Calculated properties

- Nb2Cr3Mo intermetallic (space group R-3m), -0.5% biaxial strain in the (0001) plane: r²SCAN volume 15 Å^3/atom
- HfFe5 intermetallic (space group F-43m), at 5 GPa: HSE06 volume 13 Å^3/atom
- Lu3ScTi2Co6 (space group Cm): r²SCAN (remark: doubtful) volume 16 Å^3/atom
- Zr3TiZn2N2 (space group Pm): optPBE-vdW volume 16 Å^3/atom
- half-Heusler TiPtGe: HSE06 volume 17 Å^3/atom
- Hg4Zn2S3Se3 (space group P3m1), -1.5% biaxial strain in the (0001) plane: PET-OMAD-S (machine-learned potential) volume 24 Å^3/atom
- LaInF6 (lanthanum indium fluoride) (space group Fm-3m), +2% biaxial strain in the (001) plane: PBEsol volume 22 Å^3/atom
- CdPo (space group F-43m): HSE06 volume 39 Å^3/atom [measured: volume 37.01 Å³/atom (diffraction)]
- B3N2P (space group Imm2), +2.4% biaxial strain in the (100) plane: GFN1-xTB (tight binding) volume 8 Å^3/atom
- Cs2H6GeO6 (space group R-3): SevenNet-l3i5 (machine-learned potential) (remark: doubtful: it relaxed to a cell whose proportions differ from the given one's by over 8%) volume 13 Å^3/atom
- Mn6N (manganese nitride) (space group P-31m): MACE-MPA-0 (machine-learned potential) volume 10 Å^3/atom
- LaFClI (space group R3m), -1.5% biaxial strain in the (0001) plane: rVV10 volume 27 Å^3/atom